How well do first-principles methods describe Cs2CoF6 (Fm-3m)?

### Volume
| source | value | notes |
|---|---|---|
| r²SCAN+U | 19.62 Å³/atom | calculated |
| PET-OMat-S (machine-learned potential) | 20.84 Å³/atom | calculated |
| r²SCAN | 19.59 Å³/atom | calculated |
| CHGNet 0.3.0 (machine-learned potential) | 21.64 Å³/atom | calculated |
| expt. | 19.68 Å³/atom | diffraction |

### Lattice constant a
| source | value | notes |
|---|---|---|
| r²SCAN | 8.907 Å | calculated |
| expt. | 8.91 Å | K2PtCl6 type |